Simulation summary

Calculations on Li2O (Fm-3m) with PET-OMAD-S (machine-learned potential) (remark: without LO-TO splitting) yield a highest phonon wavenumber at q = 0 (without LO–TO splitting) of 536 cm^-1. As measured, it has a highest zone-centre phonon of 520 cm⁻¹ (antifluorite, powder, Raman spectroscopy).
Calculations on KSnAs (P63mc) with DFT (PBEsol) (remark: without LO-TO splitting) yield a highest phonon wavenumber at q = 0 (without LO–TO splitting) of 216 cm^-1.
Calculations on hexagonal diamond Si (+1.5% shear deformation between [1-100] and [11-20]) with LAK (remark: without LO-TO splitting) yield a highest phonon wavenumber at q = 0 (without LO–TO splitting) of 526 cm^-1. In experiments on unstrained Si (4-layer polytype, P63/mmc), the highest zone-centre phonon is 516 cm⁻¹ (powder, Raman at room temperature).
Calculations on MoVC (P3m1) with PET-OMat-S (machine-learned potential) (remark: without LO-TO splitting) yield a highest phonon wavenumber at q = 0 (without LO–TO splitting) of 652 cm^-1.
With DFT (PBEsol), we obtain for half-Heusler NbFeSb (at p = 12 GPa) (remark: without LO-TO splitting) a highest phonon wavenumber at q = 0 (without LO–TO splitting) of 301 cm^-1.
With PET-OMat-S (machine-learned potential), we obtain for Ir3Rh (P-6m2) (remark: without LO-TO splitting) a highest phonon wavenumber at q = 0 (without LO–TO splitting) of 214 cm^-1.
Calculations on WVN2 (P-6m2) with DFT (PBEsol) (remark: without LO-TO splitting) yield a highest phonon wavenumber at q = 0 (without LO–TO splitting) of 634 cm^-1.
With DFT-LDA, we obtain for α-alane (AlH3) (at p = 4.5 GPa) (remark: without LO-TO splitting) a highest phonon wavenumber at q = 0 (without LO–TO splitting) of 1976 cm^-1.